DFT results

tetragonal thallium copper selenide TlCuSe (No. 129) by HSE12s -> calculated band gap 0.42 eV [measured: TlCuSe (P4/nmm): band gap 0.56 eV (polycrystal, doped, Arrhenius fit of Hall carrier density)]
tetragonal barium iridium rhodium phosphide BaIrRhP2 (No. 119) by DFT (PBEsol) -> density of states within about 0.2 eV of the Fermi level 0.516 states/eV per atom, shear modulus (Hill average) 57.48 GPa, Young's modulus (Hill average) 145.8 GPa, elastic constant C11 227.5 GPa, elastic constant C12 102.3 GPa, elastic constant C13 55.48 GPa